DFT results

the CoOPtSe(11$\bar{2}$0) surface [R3m, rhombohedral] (4.6 Å film) was studied in PBEsol, where its computed E$_{gap}$ equals 0.0 eV.
Within PBE, K3TaNbSbO9 [Amm2] is found to have a computed E$_{gap}$ of 2.2 eV.
Within HSE06@PBE, the β-tin nitride(0001) surface (6.9 Å film) is found to have a computed E$_{gap}$ of 0.8 eV. In experiments on bulk Sn3N4 (Fd-3m), the band gap is 1.6 eV (powder, soft X-ray absorption and emission spectroscopy).
the GeNiPtSi(100) surface [Pmn2$_{1}$, orthorhombic] (8.7 Å film) was studied in PBEsol, where its computed E$_{gap}$ equals 0.0 eV.
The (010) surface of HfWN2O2 [Pc] (15.1 Å film) was studied in HSE06@PBE, where its computed E$_{gap}$ equals 2.9 eV.
Within HSE06, a 2D form of Bi$_{2}$Sb$_{2}$Se$_{5}$Te is found to have a computed E$_{gap}$ of 1.1 eV.
the Al$_{3}$CoTi$_{2}$(110) surface [P4mm, tetragonal] (8.2 Å film) was studied in PBEsol, where its computed E$_{gap}$ equals 0.0 eV.
Within PBE0@PBE, PtS$_{4}$Sn [C2/m, monoclinic] is found to have a computed E$_{gap}$ of 2.0 eV.
the silica(010) surface [Cc, monoclinic] (8.8 Å film) was studied in HSE06@PBE, where its computed E$_{gap}$ equals 3.5 eV. Measurements on bulk SiO2 (hexagonal, P3121) find a band gap of 8.9 eV (direct).
Within LDA, the ordered Ga$_{0.5}$Al$_{0.5}$N(11$\bar{2}$0) surface [P3m1, trigonal] (6.3 Å film) is found to have a computed E$_{gap}$ of 2.2 eV.
Within r2SCAN, a 2D form of BrClNi [R3m, rhombohedral] (1 layer) is found to have a computed E$_{gap}$ of 1.9 eV.
Within r2SCAN+D3(BJ), CdCl2 [R-3m] is found to have a computed E$_{gap}$ of 4.1 eV. Measurements on CdCl2 (R-3m) find a band gap of 6.4 eV (single crystal, near-normal-incidence reflectance).
the strontium cerate(11$\bar{2}$0) surface [P3m1, trigonal] (9.6 Å film) was studied in HSE06, where its computed E$_{gap}$ equals 3.6 eV.
C$_{3}$Ge$_{2}$Si$_{5}$ [C2, monoclinic] was studied in r2SCAN, where its computed E$_{gap}$ equals 0.7 eV.
The (100) surface of GeSiO4 [P-421m] (6.5 Å film) was studied in HSE06@PBE, where its computed E$_{gap}$ equals 4.8 eV.
ordered ZnTe$_{0.25}$S$_{0.75}$ [P$\bar{4}$3m, cubic] was studied in PBE, where its computed E$_{gap}$ equals 1.2 eV.
sulvanite-type Cu3TaSe4 [P-43m] was studied in LDA, where its computed E$_{gap}$ equals 1.5 eV. In the lab, Cu3TaSe4 (P-43m) shows an optical gap of 2.35 eV (at an unstated temperature, by optical absorption).
Within LDA, Mg3ZnGe4O12 [C2] is found to have a computed E$_{gap}$ of 2.3 eV.
Within PBE, ordered W$_{0.5}$Mo$_{0.5}$S$_{2}$ [C2/m, monoclinic] is found to have a computed E$_{gap}$ of 0.8 eV. Measurements on W0.5Mo0.5S2 (alloy, P63/mmc) find a band gap of 1.4 eV (photoluminescence at ambient conditions).
Within HSE06@PBE, the ordered GeS$_{0.75}$Se$_{1.25}$(100) surface [C2, monoclinic] (15.3 Å film) is found to have a computed E$_{gap}$ of 2.3 eV.
Within HSE06, a 2D form of SSeZr [P3m1, trigonal] (2 layers) is found to have a computed E$_{gap}$ of 1.2 eV. Measurements on bulk SSeZr (alloy, P-3m1) find a band gap of 1.32 eV (optical absorption).
A sheet of Bi2Te3 [R-3m] (2 layers) was studied in HSE06@PBE, where its computed E$_{gap}$ equals 0.8 eV. Experimentally, Bi2Te3 (R-3m) has a band gap of 0.1 eV (film, 2 layers, Scanning tunnelling spectroscopy).
3R-molybdenum disulfide [R3m, rhombohedral] was studied in HSE06@PBE, where its computed E$_{gap}$ equals 1.4 eV.
A sheet of HfSSe [P21/m] (1 layer) was studied in HSE06@PBE, where its computed E$_{gap}$ equals 1.6 eV.